Computed values

DFT-r2SCAN gives NH₄MnAs₃S₆ (R3) (remark: without LO-TO splitting) a highest zone-center phonon of 3393 cm-1.

r2SCAN+U predicts that AgCoF₄ (Cmmm) (remark: has imaginary modes; without LO-TO splitting) has a highest zone-center phonon of 560 cm-1.

r2SCAN+rVV10 gives AgInGeSe₄ (I-4) (remark: without LO-TO splitting) a highest zone-center phonon of 279 cm-1.

DFT-r2SCAN predicts that MgCN₂ (R-3m) (remark: without LO-TO splitting) has a highest zone-center phonon of 2140 cm-1.

r2SCAN+rVV10 gives C₁₀H₁₆N₂O₈ (P-1) (remark: without LO-TO splitting) a highest zone-center phonon of 3284 cm-1.

DFT-r2SCAN gives Ba₃SrBi₂O₉ (P-3m1) (remark: has imaginary modes; without LO-TO splitting) a highest zone-center phonon of 712 cm-1.

DFT-r2SCAN gives AgCd₂AlS₄ (I-42m) (remark: without LO-TO splitting) a highest zone-center phonon of 428 cm-1.

DFT-r2SCAN predicts that MgMnTiS₄ (Imma) (remark: without LO-TO splitting) has a highest zone-center phonon of 370 cm-1.

DFT-r2SCAN gives Al₂SnS₄ (Cccm) (remark: has imaginary modes; without LO-TO splitting) a highest zone-center phonon of 511 cm-1.

DFT-r2SCAN predicts that Mg2CrN3 (Cmc21) (remark: without LO-TO splitting) has a highest zone-center phonon of 857 cm-1.

r2SCAN+U predicts that CaCoP4O12 (C2/c) (remark: without LO-TO splitting) has a highest zone-center phonon of 1325 cm-1.

r2SCAN+rVV10 predicts that TeS₂ (R-3m) (remark: has imaginary modes; without LO-TO splitting) has a highest zone-center phonon of 296 cm-1.

r2SCAN+rVV10 gives Ga2S3 (Cm) (remark: without LO-TO splitting) a highest zone-center phonon of 430 cm-1. In the lab, Ga2S3 (Cc) shows a highest zone-centre phonon of 411 cm⁻¹ (powder, infrared spectroscopy).

DFT-r2SCAN predicts that Sr₃CaCu₄O₈ (Pmmm) (remark: has imaginary modes; without LO-TO splitting) has a highest zone-center phonon of 601 cm-1.

r2SCAN+U predicts that Cu₂NiF₆ (C2/m) (remark: without LO-TO splitting) has a highest zone-center phonon of 532 cm-1.

r2SCAN+rVV10 predicts that Ag₂CuSbSe₄ (I-42m) (remark: without LO-TO splitting) has a highest zone-center phonon of 217 cm-1.